First-principles data

When the (11-20) surface of InGaN2 [R-3m] (4.7 Å film) is calculated with DFT-HSE06 (remark: doubtful), the WF is 4.66 eV. We ran DFT-PBEsol on WTa3C4 [Pm-3m] and found that its maximum phonon frequency at Γ (simulation cell) is 638.9 cm⁻¹. We ran DFT-HSE06 on Sb substituting for Ge in a sheet of GeTiO3 (25% Sb) (remark: doubtful) and found that its ionization potential (IP) is 4.04 eV. When the defect stannite Ga2ZnS4 (101) surface (18.6 Å film) is calculated with DFT-r2SCAN, the E_surf is 0.63 J/m2. When the (001) surface of Te [Pm-3m] (12.8 Å film) is calculated with DFT-r2SCAN, the WF is 4.85 eV. Experimentally, Te (A8, P3121) has a work function of 4.76 eV (photoelectric). We ran DFT-PBEsol on a 2D sheet of NiCoO4 [P2/m] (3 layers) and found that its WF is 7.65 eV. We ran DFT-r2SCAN on ordered Hf0.75Zr0.25O2 [P-4m2] and found that its calculated largest gap near E_F is 4.891 eV and its calculated HOMO-LUMO energy gap ΔE_HL is 4.891 eV. We ran PBE+D3(BJ) on v_{Se}⁰ in SnSSe [P63mc] (under +1.6% of biaxial strain in the (0001) plane (on the ordered crystal's own axes), 24-atom cell, from the pure elements) and found that its formation enthalpy is 1.38 eV. We ran DFT-PBE on BiNa6SbO8 [P2] and found that its mean nearest-neighbour (NN) distance of bismuth for a coordination number of 6 is 2.174 Å and its mean nearest-neighbour (NN) distance of antimony for a coordination number of 6 is 2.058 Å. We ran SevenNet-l3i5 (machine-learned potential) on the Sc2BiN3 (010) surface [Immm] (9.6 Å film) and found that its E_surf is 0.38 J/m2. When H_{i}⁰ in ordered Rb0.5K0.5H [R-3m] (28-atom cell, from the pure elements) is calculated with PBE+D3 (remark: doubtful: it includes the strain energy of another functional's geometry), the formation enthalpy is 1.28 eV. When Al2InGaO6 [R3] is calculated with DFT (LDA), the V/N is 9.4 Å³ per atom. We ran DFT-PBE on a neutral Ge-on-C antisite (site 1 of 3) in GeSi8C3 [Cm] (36-atom cell) and found that its avg. 1NN radial relaxation around the defect (+ outward, − inward) is 0.373 Å and its max. displacement of host atoms is 0.642 Å. When double perovskite TaLa2LiO6 is calculated with DFT-PBEsol, the isotropic shear modulus μ (Hill approximation) is 55.61 GPa and the isotropic Young's modulus in the Voigt–Reuss–Hill (VRH) scheme is 141.6 GPa. When the ordered GaSe0.5S0.5 (100) surface [Pmn21] (7.5 Å film) is calculated with HSE06@PBE, the calculated direct band gap is 2.142 eV. When the (111) surface of NiSi2 [Fm-3m] (15.6 Å film) is calculated with DFT-PBEsol, the WF is 4.63 eV. Experimentally, NiSi2 (Fm-3m) has a work function of 5.03 eV. When the (11-20) surface of ZnGePAs [R3m] (6.0 Å film) is calculated with WC, the WF is 5.11 eV. When Sn2TlHf4 [Cmmm] is calculated with PET-OMat-S (machine-learned potential), the V/N is 22.4 Å³ per atom. We ran PBE+D3(BJ) on ordered HfTe1.5S1.5 [Pm] and found that its average layer spacing d_avg is 9.582 Å. When PbSnSi3Ge5 [Cm] is calculated with DFT-r2SCAN, the formation energy per atom is 0.11 eV per atom. We ran PET-OMAD-S (machine-learned potential) on Al2RuNb [I-4m2] (remark: without LO-TO splitting) and found that its ω_max(Γ) is 369 cm⁻¹. We ran PW91 on Au2Cu3 [C2/m] and found that its mean density of states in a window of roughly ±0.2 eV centred on E_F is 0.262 states/eV per atom. When Ga2PN [P-4m2] is calculated with optB88-vdW, the V/N is 16.3 Å³ per atom. When the In (10-10) surface [P63/mmc] (11.6 Å film) is calculated with PBE+D3, the E_surf is 0.45 J/m2. When In (I4/mmm) is measured, the mean surface energy is 0.63 J/m² (generally measured just below melting point). When pyrite-type SnO2 [Pa-3] is calculated with rigid-ion Morse (force field), the V/N is 11.1 Å³ per atom. Measurements on SnO2 (P42/mnm) find a volume of 11.91 Å³/atom (diffraction). We ran DFT-PBE on the TiAl3-type Pd3Ta (100) surface (3.9 Å film) and found that its E_surf is 1.96 J/m2. When the hcp Cd (10-11) surface [P63/mmc] (7.1 Å film) is calculated with DFT-PBE, the ⟨d_NN⟩ is 2.990 Å and the minimum distance between any two atoms is 2.986 Å. When W_{Mo}⁰ in MoW2Si6 [C222] (36-atom cell) is calculated with DFT-r2SCAN, the avg. 1NN radial relaxation around the defect (+ outward, − inward) is 0.003 Å and the max. displacement of host atoms is 0.006 Å. We ran PBE+D3(BJ) on TaSnS4 [P2/m] and found that its mean density of states in a window of roughly ±0.2 eV centred on E_F is 0.411 states/eV per atom. When Va_{S}⁰ (site 4 of 4) in NbW2VS8 [Pmm2] (24-atom cell, from the pure elements) is calculated with DFT-PBE (remark: doubtful: it includes the strain energy of another functional's geometry), the formation enthalpy is 1.59 eV. We ran DFT-PBE on the rock-salt ScS (110) surface (3.6 Å film) and found that its WF is 3.10 eV. When SnZnCdGeO6 [R3] is calculated with AM05, the hole effective mass m_h* harmonically averaged over directions is 3.237 m₀.